Ru2Ba2N3F3 [Fmm2, orthorhombic], under uniaxial strain of -0.8% in the [100] direction by DFT (LDA) => density of electronic states g(E) within roughly 0.2 eV on either side of the Fermi level 0.189 states/eV per atom
As3GaN4 [P3m1] by optB88-vdW => volume 16.3 A^3/atom
Nb5C6 [P6_3/mcm, hexagonal] by PET-OMat-S (machine-learned potential) => volume 12.2 A^3/atom
Ba2ZrPbO6 [P4/mmm], -1% biaxial strain in the (110) plane by HSE06@PBE => calculated minimum vertical band gap 3.213 eV
LiNbO3-type SnMgO3 by revPBE+D3 (remark: doubtful: it includes the strain energy of another functional's geometry) => relative energy vs. the R-3 ordering with 25% heteroatomic pairs 33.02 meV/atom
HfSn2S6, sheet by DFT-PBEsol => formation enthalpy -0.78 eV/atom
Ni2PtTiSi4 [Pm, monoclinic], under uniaxial strain of +1.5% in the [001] direction by DFT-PBE => density of electronic states g(E) within roughly 0.2 eV on either side of the Fermi level 0.494 states/eV per atom
tetragonal BaO2 [I4/mmm, tetragonal], uniaxial [100] strain of +2%, laterally clamped by WC => CBM effective mass 0.55 mₑ
HfSSe [P3m1, trigonal] by DFT-r2SCAN => calculated E_gap 0.87 eV
CrMoSr2O6 [P4/mmm, tetragonal], +1% equibiaxial strain in (001) by DFT (LDA) (remark: not the ground state) => lattice strain perpendicular to the (001) planes -0.672 %
TiSn3S7Se [P3m1], -0.8% uniaxial strain along [1-100] by PBE+D3(BJ) => mean transverse normal strain 0.219 %
rock salt LaS [Fm-3m, cubic] by DFT-PBEsol => density of electronic states g(E) within roughly 0.2 eV on either side of the Fermi level 0.542 states/eV per atom, avg. Fermi velocity v_F 7.302 10⁵ m/s, shear modulus (VRH average) 43.44 GPa, modulus of elasticity (Hill average) 112.3 GPa, elastic stiffness constant C11 222.9 GPa, elastic stiffness constant C12 24.19 GPa
Pd6Si2Ge [P-62c, hexagonal] by revTPSS (remark: doubtful: it includes the strain energy of another functional's geometry) => total energy with respect to the P-6-ordered phase 4.448 meV/atom
MnFeCo [P3m1], +1.6% uniaxial strain along [11-20] by vdW-DF-cx (remark: doubtful) => net spin moment 0.08 μB/atom
PdCo2Fe2 [I4mm, tetragonal] by DFT (LDA) => largest local spin magnetic moment μ_spin 2.622 μB
ZrLiKS3 [Cmcm, orthorhombic] by PET-OMAD-S+D3(BJ) (machine-learned potential) => B_0 43 GPa
RuAs2 [Pnnm], on the lattice of FeAs2 by HSEsol => calculated minimum vertical band gap 1.610 eV
AlScO3 [P4/mbm, tetragonal] by DFT-r2SCAN => calculated minimum vertical band gap 2.690 eV
ZrSe2 [Pca2_1, orthorhombic] by DFT-PBEsol => volume 22.4 A^3/atom
MoSeTe, 2D sheet, -3% uniaxial strain along the shortest lattice vector by Stillinger-Weber (force field) (remark: without LO-TO splitting) => highest optical phonon frequency at Γ 378 cm^-1
ordered Sc0.5Al0.5N [P3m1, trigonal], using the GaAlN2 cell parameters by GW (G0W0 from LDA) => calculated minimum vertical band gap 4.374 eV
ordered Mg0.5Zn0.5Se [P-4m2, tetragonal] by LAK => calculated E_gap 2.75 eV
zinc blende MgSe [F-43m, cubic] by DFT-r2SCAN => calculated minimum vertical band gap 3.338 eV [observed: band gap = 4.0 eV (zincblende)]
MoTi [Cmmm, orthorhombic], +1% (001) biaxial strain, out-of-plane dimension fixed by DFT-PBE => average nearest-neighbour interatomic distance 2.683 Å, shortest Ti–neighbor distance in the first coordination shell 2.683 Å, distance from Ti to its farthest first-shell neighbor 3.210 Å
AlLaGe [I4_1md, tetragonal] by r2SCAN+SOC => volume 23.6 A^3/atom [observed: volume = 23.23 Å³/atom (diffraction)]
Zn3P2 [Pn-3m, cubic] by DFT-PBE => formation enthalpy 0.00 eV/atom [observed: Zn3P2 (P42/nmc): formation enthalpy = -165.3 kJ/mol (298 K)]
Ir2CoSi6 [P-3m1, trigonal] by SevenNet-l3i5 (machine-learned potential) => elastic stiffness constant C11 158.4 GPa, elastic stiffness constant C12 123.8 GPa, elastic stiffness constant C13 153.2 GPa, elastic stiffness constant C33 256.3 GPa, elastic stiffness constant C44 25.41 GPa
TiTaO4 [P-42_1m, tetragonal] by DFT-PBEsol => formation enthalpy -2.97 eV/atom
NbMo2TiS8 [P3m1, trigonal] by PBE+D3(BJ) => density of electronic states g(E) within roughly 0.4 eV on either side of the Fermi level 0.300 states/eV per atom
OsRhAl2 [Fm-3m] by optB86b-vdW => volume 13.5 A^3/atom
RuO4 [C2/c, monoclinic], +1.5% (100) biaxial strain, out-of-plane dimension fixed by DFT (LDA) (remark: doubtful) => directional harmonic mean hole mass ⟨1/m_h*⟩⁻¹ 1.974 mₑ
AlScLa2O6 [P4/mmm, tetragonal] by MACE-MPA-0 (machine-learned potential) => formation enthalpy -3.47 eV/atom